Within GGA-PBE, Hf3Co3Ge2Si (P-6, #174) (remark: doubtful) is found to have a net magnetic moment of 0.07 μB per atom.
Cs2Rb2Cr2O5 (C2/c, #15) was studied in r²SCAN, where its net magnetic moment equals 0.00 μB per atom.
Within r²SCAN, EuIn2Si2 (P4mm, #99) is found to have a net magnetic moment of 1.38 μB per atom.
ordered Hf0.5Ti0.5VO4 (Cmm2, #35) (+2% biaxial strain in the (010) plane, other dimensions held) was studied in r²SCAN, where its net magnetic moment equals 0.17 μB per atom.
MnAsO4F (Pnma, #62) was studied in PBE+U, where its net magnetic moment equals 0.43 μB per atom.
CoPt2NiAl4 (I4mm, #107) was studied in WC, where its net magnetic moment equals 0.07 μB per atom.
Co3Ni2Ge2Si3 (Cmmm, #65) was studied in PBE+D3(BJ), where its net magnetic moment equals 0.17 μB per atom.
hcp Ni was studied in GGA-PBE, where its net magnetic moment equals 0.61 μB per atom. Measurements on Ni (fcc, Fm-3m) find a saturation moment per atom of 0.604 μB.
Within DFT-LDA, Heusler MnNi2Ge (Fm-3m, #225) (at 10 GPa) is found to have a net magnetic moment of 0.89 μB per atom.
Within GGA-PBEsol, MgFe2O4 (I41/amd, #141) (+2.4% biaxial strain in the (100) plane, other dimensions held) is found to have a net magnetic moment of 0.01 μB per atom. When unstrained MgFe2O4 (spinel, Fd-3m) is measured, the saturation moment per atom is 0.157 μB (0 K).
Within revPBE, B2 NiMn (Pm-3m, #221) (at 8 GPa) is found to have a net magnetic moment of 2.14 μB per atom.
Ti3Ag5 (P4/mmm, #123) was studied in GGA-PBE, where its net magnetic moment equals 0.24 μB per atom.
Within DFT-LDA, LaFeO3 (Pm-3m, #221) is found to have a net magnetic moment of 0.51 μB per atom. Experiment gives LaFeO3 (orthorhombic perovskite, Pnma) a saturation moment per atom of 0.0088 μB (single crystal, in a saturating field, weak ferromagnetic moment of canted antiferromagnet, bulk).
Within r²SCAN, gamma′-Fe4C (Pm-3m, #221) (spins ferromagnetic) is found to have a net magnetic moment of 2.11 μB per atom.
Within r²SCAN, KYIrO4 (I4mm) is found to have a net magnetic moment of 0.13 μB per atom.
Within WC, SrCaRu2O6 (Imm2) is found to have a net magnetic moment of 0.36 μB per atom.
Within GGA-PBEsol, SrPbZrRuO6 (Pmmm, #47) (on the lattice of BaSrZrRuO6) (remark: doubtful) is found to have a net magnetic moment of 0.18 μB per atom.
Within WC, spinel ZnCr2S4 (Fd-3m) is found to have a net magnetic moment of 0.86 μB per atom. Measurements on it find a saturation moment per atom of 0.8571 μB (single crystal, in a saturating field, 1.5 K, pulsed-field magnetisation).
V3SbF12 (Im-3m, #229) was studied in PBE+U, where its net magnetic moment equals 0.38 μB per atom.
La2NiAlO6 (P4/mmm, #123) was studied in GGA-PBE (remark: doubtful), where its net magnetic moment equals 0.04 μB per atom.
Within TPSS, MnS (P63/mmc) (at 7.5 GPa) is found to have a net magnetic moment of 0.00 μB per atom.
ZnTiNiO4 (Imma) was studied in GGA-PBEsol, where its net magnetic moment equals 0.29 μB per atom.
Within GGA-PBEsol, HfTi2VO8 (P-4m2) (+3.6% biaxial strain in the (001) plane, other dimensions held) is found to have a net magnetic moment of 0.08 μB per atom.
Within GGA-PBE, MnNiP (P-62m, #189) (+1.6% biaxial strain in the (11-20) plane, other dimensions held) is found to have a net magnetic moment of 0.82 μB per atom.